With GGA-PBEsol, we obtain for ordered Hf₀.₅Zr₀.₅C in R-3m, no. 166 (+2.4% biaxial strain in the (11-20) plane, other dimensions held) an average nearest-neighbor distance of 2.341 Å, a distance from zirconium to the closest atom in its first coordination shell of 2.360 Å and a maximum distance from Zr to its first-shell neighbors of 2.387 Å.
With LDA, we obtain for BaAg₂PAs in I4mm, no. 107 a formation enthalpy of -0.5 eV atom⁻¹.
Calculations on WMoS4 in Pm with r2SCAN+rVV10 (remark: doubtful: it includes the strain energy of another functional's geometry) yield a formation enthalpy of -0.8 eV atom⁻¹.
With GGA-PBE, we obtain for δ-WN (+2.4% biaxial strain in the (0001) plane, other dimensions held) an average nearest-neighbor distance of 2.235 Å, a distance from tungsten to the closest atom in its first coordination shell of 2.235 Å and a maximum distance from W to its first-shell neighbors of 2.235 Å.
With GGA-PBEsol, we obtain for Ta₃CN₂ in Amm2, no. 38 (+1.5% uniaxial strain along [010]) a lattice constant a of 5.810 Å, a unit-cell edge length b of 9.131 Å, a length of lattice vector c of 5.220 Å, a density ρ of 13.98 g/cc, an average nearest-neighbor distance of 2.085 Å and a distance from nitrogen to the closest atom in its first coordination shell of 2.033 Å.
With RPBE, we obtain for ReMoO6 in P4/mmm a DOS near E_F (about ±0.2 eV) of 0.165 states/eV per atom.
Calculations on a nanosheet of NiClI with vdW-DF2 (remark: doubtful) yield an ionization potential (IP) of 6.6 eV.
With PET-MAD-S 1.6 (machine-learned potential), we obtain for MgCu2 in I4/mmm (-1.5% uniaxial strain along [100]) a mean atomic volume of 14 Å^3/atom. When unstrained MgCu2 (Fd-3m) is measured, the volume is 14.42 Å³/atom (diffraction).